AgRb2SbI6 (P4/mmm) by PET-MAD-S 1.6 (machine-learned potential) → bulk elastic modulus 18 GPa
SiGe7 (P-43m) by PET-OMat-S (machine-learned potential) → bulk elastic modulus 58 GPa
Mg5Al2 (C2/m) by PET-MAD-S 1.6 (machine-learned potential) → bulk elastic modulus 47 GPa
Co3NiPd4 (R-3m) by SevenNet-0 (machine-learned potential) → bulk elastic modulus 165 GPa
ThGeSe (I4/mmm) by GGA-PBEsol → bulk elastic modulus 99 GPa
rocksalt ZnO (Fm-3m) by GGA-PBEsol → bulk elastic modulus 184 GPa; vs experimental value: bulk modulus = 202.5 GPa (powder, 300 K, high-pressure X-ray diffraction)
Rb3CsCl2Br2 (I4/mmm) by PET-OMAD-S (machine-learned potential) → bulk elastic modulus 14 GPa
Al4AsP2Sb (Cm) by GGA-PBE → bulk elastic modulus 68 GPa
Sn2GeSe6 (C2/m) by PET-OMat-S+D3(BJ) (machine-learned potential) → bulk elastic modulus 31 GPa
Bi7Pt4Sb (R3) by PET-OMat-S (machine-learned potential) → bulk elastic modulus 74 GPa
Ga6PN5 (P31m) by MACE-MPA-0 (machine-learned potential) → bulk elastic modulus 115 GPa
InZnScO4 (R3m) by MACE-MPA-0 (machine-learned potential) → bulk elastic modulus 135 GPa
Ge2SSe (Pmn21) by optB88-vdW → bulk elastic modulus 28 GPa
Pb4SnSe5 (I4/mmm) by SevenNet-l3i5 (machine-learned potential) → bulk elastic modulus 46 GPa
ZnHg2Te2S (Cm) by Stillinger-Weber (force field) → bulk elastic modulus 54 GPa
TiSiN2O (P21) by GGA-PBE → bulk elastic modulus 108 GPa